Computed values

With r²SCAN+D4+SOC, we obtain for AlAsSiS (P3m1, #156) a volume of 22.7 Å³/atom.
Calculations on Ca₂Co₅Ge₄ (C2/m, #12) with PET-OMat-S (machine-learned potential) yield a volume of 16.5 Å³/atom.
With HSE06 hybrid DFT, we obtain for ZrTiGe₂O₈ (Cmm2, #35) a volume of 10.4 Å³/atom.
With DFT (PBEsol), we obtain for Au₄GeO₄ (P4₂/n, #86) a volume of 15.7 Å³/atom.
With r²SCAN+rVV10, we obtain for FeAlGe (P4/nmm, #129) a volume of 14.0 Å³/atom.
Calculations on Zr₃Zn₂O (P4₁32, #213) with MACE-MPA-0 (machine-learned potential) yield a volume of 16.6 Å³/atom.
With EAM (force field), we obtain for TiCu4 (Pnma) a volume of 13.0 Å³/atom.
Calculations on orthorhombic AISe with r2SCAN meta-GGA yield a volume of 28.1 Å³/atom. Measurements on AgInSe2 (I-42d) find a volume of 27.00 Å³/atom (diffraction).
With PET-OMat-S (machine-learned potential), we obtain for PdAg₅ (Cmmm, #65) a volume of 17.3 Å³/atom.
Calculations on Mg₂Ge₃O₈ (C2/m, #12) with MACE-MPA-0+D3(BJ) (machine-learned potential) yield a volume of 10.5 Å³/atom.
Calculations on Ti₃MoC₃N (Cm, #8) with GFN1-xTB (tight binding) yield a volume of 9.9 Å³/atom.
With PET-OMAD-S (machine-learned potential), we obtain for Lu₆PS₄ (Cmcm, #63) a volume of 19.6 Å³/atom.
Calculations on ordered Cd₀.₆Hg₀.₄Se (Imm2, #44) with PET-MAD-S 1.6 (machine-learned potential) yield a volume of 29.2 Å³/atom.
Calculations on Hf₃Ru₃Ge₂Si (P-62m, #189) with HISS yield a volume of 15.7 Å³/atom.
With r2SCAN meta-GGA, we obtain for W₃Mo₄ (C2/m, #12) a volume of 15.8 Å³/atom.
Calculations on Zn₃PbSe₄ (Pm-3m, #221) with r2SCAN meta-GGA yield a volume of 21.6 Å³/atom.
With r2SCAN meta-GGA, we obtain for ullmannite-type IrBiTe a volume of 23.6 Å³/atom.
Calculations on Hf4SeSTe6 (P3m1) with rev-vdW-DF2 yield a volume of 29.0 Å³/atom.
With MACE-MPA-0 (machine-learned potential), we obtain for Cu₂HgPbS₃Se (Cm, #8) a volume of 23.6 Å³/atom.
Calculations on ordered MgSe₀.₅S₀.₅ (P4/mmm, #123) with AM05 yield a volume of 19.3 Å³/atom.
With r2SCAN meta-GGA, we obtain for Mn6Fe6Pt2CoNi (I4mm) a volume of 13.3 Å³/atom.
With r2SCAN meta-GGA, we obtain for LiNbSe₃ (R-3, #148) a volume of 22.7 Å³/atom.
With r2SCAN meta-GGA, we obtain for Rb₂CoO₃ (Cmce, #64) (remark: not the ground state; doubtful) a volume of 19.0 Å³/atom.
With DFT (PBEsol), we obtain for VCu₇Ru (Imm2, #44) a volume of 11.9 Å³/atom.
Calculations on TiCu2 (P6/mmm) with EAM (force field) yield a volume of 14.0 Å³/atom.
Calculations on CsLiSeO₄ (F-43m, #216) with MACE-MPA-0 (machine-learned potential) yield a volume of 20.2 Å³/atom.
Calculations on Ti₂TaNbN₄ (I4/mmm, #139) with r2SCAN meta-GGA yield a volume of 10.1 Å³/atom.
Calculations on Ta8Mo (I4/mmm) with DFT (PBEsol) yield a volume of 17.4 Å³/atom.
Calculations on ordered YSe₀.₂₅S₀.₇₅ (Cmmm, #65) with DFT (PBEsol) yield a volume of 21.1 Å³/atom.
With PET-OMat-S (machine-learned potential), we obtain for CsKMoOF5 (Imm2) a volume of 21.5 Å³/atom.
With r²SCAN+D3(BJ), we obtain for V4AuSiB2 (Amm2) a volume of 12.0 Å³/atom.
With PET-OMat-S (machine-learned potential), we obtain for Ba2CoVO6 (Fm-3m) a volume of 12.9 Å³/atom.